First-principles data

r2SCAN run on GdAg6O8Cl (Fm-3m) finished: formation energy from the elements = -0.8 eV/atom
r2SCAN run on RbAg2HfF8 (C2/m) finished: formation energy from the elements = -2.7 eV/atom
r²SCAN+U+rVV10 run on NiUCl6 (C2/m) finished: formation energy from the elements = -1.6 eV/atom
r2SCAN run on SrCaMg30O32 (P4/mmm) finished: formation energy from the elements = -2.9 eV/atom
r2SCAN run on Ba3InGaSi2 (Imm2) finished: formation energy from the elements = -0.5 eV/atom
r2SCAN run on Ba4GeBi (C2/c) finished: formation energy from the elements = -0.8 eV/atom
r2SCAN run on Hf2AsP (P63/mmc) finished: formation energy from the elements = -1.4 eV/atom
r2SCAN run on Fe2CoGaN (P4/mmm) finished: formation energy from the elements = -0.1 eV/atom
r2SCAN run on FeAl (R-3m) finished: formation energy from the elements = -0.2 eV/atom [expt.: FeAl (Pm-3m): formation enthalpy -50 kJ/mol, or -0.26 eV/atom (thermochemical measurement)]
r2SCAN run on IrCu7Zn3 (Cm) finished: formation energy from the elements = 0.0 eV/atom
r²SCAN+rVV10 run on CsRbPtH2 (R3m) finished: formation energy from the elements = -0.4 eV/atom
r²SCAN+rVV10 run on C8H11ClOPtS (P-1) finished: formation energy from the elements = -0.2 eV/atom